DFT (r2SCAN) run on Os3Be5Si in P-62m finished: volume per atom = 10 Å3/atom
r2SCAN+rVV10 run on tetragonal CsMg₂Mn₂As₃ in P4mm finished: volume per atom = 25 Å3/atom
r2SCAN+rVV10 run on CsZnBi in P63/mmc finished: volume per atom = 38 Å3/atom
DFT (PBE) run on hexagonal zirconium oxysulfide in P6₃mc finished: volume per atom = 19 Å3/atom [experiment: ZrOS (P213): volume 15.40 Å³/atom (diffraction)]
DFT (r2SCAN) run on trigonal Li₂SiTeO₆ in P3̄1c finished: volume per atom = 10 Å3/atom
r2SCAN+rVV10 run on tetragonal LiF·2H₂O in P4₂/m finished: volume per atom = 9 Å3/atom
DFT (r2SCAN) run on Li2CaBeF6 in Cmc21 finished: volume per atom = 11 Å3/atom
DFT (r2SCAN) run on monoclinic lithium hafnate in C2/c finished: volume per atom = 10 Å3/atom